Within PBE+D3(BJ), trigonal PtS2 (P-3m1, No. 164) (+1.6% strain applied along the [1-100] axis) (remark: without LO-TO splitting) is found to have an ω_max(Γ) of 330 1/cm. Measurements on PtS2 (P-3m1) find a highest zone-centre phonon of 343 cm⁻¹ (film, Raman).